DFT results

Formula, Space group, System, Functional, Remark, Result, measured
L12 YPt3, Pm-3m, -, DFT-PBEsol, -, density 16.69 g/cm^3; average nearest-neighbor distance 2.873 Å; lattice constant a 4.063 Å; average nearest-neighbor distance at the 12-coordinate Y site 2.873 Å, a = 4.075 Å (ordered Cu3Au type)
ordered Mg₀.₅Cd₀.₅Te, "P4̄m2, #115", -, HSE06@PBE, -, calculated minimum direct band gap 2.255 eV, -
gamma-VH₂, -, -1.5% equibiaxial strain in (001), DFT-r2SCAN, -, ρλ figure of merit for basal-plane transport 7.383 10⁻¹⁶ Ω m²; ρ0 × λ (∥ c) 6.410 10⁻¹⁶ Ω m²; strain energy Es 3.010 meV per atom; average in-plane stress (σxx + σyy)/2 (tensile > 0) -5.313 GPa, -
zinc-blende CdSe, F-43m, -, DFT-PBE, -, calculated band-gap energy 0.5 eV, "band gap = 1.7 eV (sphalerite, 300 K, direct)"
fluorite-type SrCl₂, "Fm3̄m, #225", "ε = -4.5% along [111], all other strain components zero", PET-OMat-S (machine-learned potential), -, strain energy Es 9.277 meV per atom; axial stress under uniaxial loading (tensile positive) -2.356 GPa, -
WMoBSi, "P3m1, #156", -, DFT-PBEsol, -, DOS within ~0.2 eV of EF 0.666 states/eV per atom; average Fermi velocity 3.634 10⁵ m/s; intraband plasma frequency ωp (isotropic average) 4.919 eV; unscreened plasma energy in the basal plane 4.723 eV; ωp ∥ c 5.291 eV; directionally averaged resistivity–mean free path product 9.131 10⁻¹⁶ Ω m², -
ordered Sc₀.₅Al₀.₅N, "P4/mmm, #123", "ε_[110] = +1.2%, uniaxial", mBJ, -, conduction-band effective mass 0.38 mₑ, -
rock-salt BaSe, -, -, MS2, -, average volume per atom 36 Å3/atom, volume = 35.94 Å³/atom (diffraction)
Ta2NbCN2, Amm2, -, DFT (LDA), doubtful: it includes the strain energy of another functional's geometry, E_form -1.2 eV per atom, -
InAlO3, R3m, -1.2% biaxial strain in the (0001) plane, DFT-PBE, -, conduction-band effective mass 0.26 mₑ, -
BN, F-43m, -, DFT-PBEsol, -, "directionally averaged lattice thermal conductivity κL at room temperature 870.6 W/mK; κl,avg (300 K, no isotope scattering) 1831 W/mK", "thermal conductivity = 6 W/(cm K) (cubic, 300 K)"
rock-salt RbF, -, -, DFT-PBE, -, K0 25 GPa, "bulk modulus = 26.2 GPa (NaCl structure, 298 K, adiabatic)"